First-principles data

CdS (P63mc) by dielectric-dependent hybrid r2SCAN => calculated fundamental gap including SOC 2.74 eV [experiment: CdS (cubic, F-43m): band gap 2.5 eV (298 K)]
SrSnO3 (Pnma) by HSE06 => calculated fundamental gap including SOC 3.58 eV [experiment: SrSnO3 (perovskite, Pnma): optical gap 4.06 eV]
SrZrO3 (Pnma) by dielectric-dependent hybrid r2SCAN => calculated fundamental gap including SOC 6.33 eV
Ga₂O₃ (#167) by dielectric-dependent hybrid r2SCAN => calculated fundamental gap including SOC 5.87 eV [experiment: band gap 5.1 eV (α, corundum)]
GaP (F-43m) by dielectric-dependent hybrid r2SCAN => calculated fundamental gap including SOC 2.33 eV [experiment: band gap 2.26 eV (300 K)]
PbSe (#225) by r2SCAN+rVV10 => calculated fundamental gap including SOC 0.15 eV [experiment: band gap 0.28 eV (cubic, direct)]
Ge (#227) by HSE06 => calculated fundamental gap including SOC 0.72 eV
ZnSnP2 (I-42d) by dielectric-dependent hybrid r2SCAN => calculated fundamental gap including SOC 1.81 eV [experiment: band gap 1.66 eV]
HgCdTe₂ (#115) by dielectric-dependent hybrid r2SCAN => calculated fundamental gap including SOC 0.52 eV
CuBr (#216) by dielectric-dependent hybrid r2SCAN => calculated fundamental gap including SOC 2.70 eV [experiment: band gap 3.05 eV (zinc blende, 298 K)]
CuCl (#216) by HSE06 => calculated fundamental gap including SOC 2.36 eV [experiment: band gap 3.4 eV]
Sb₂Se₃ (#62) by HSE06 => calculated fundamental gap including SOC 1.34 eV [experiment: band gap 1.18 eV (298 K)]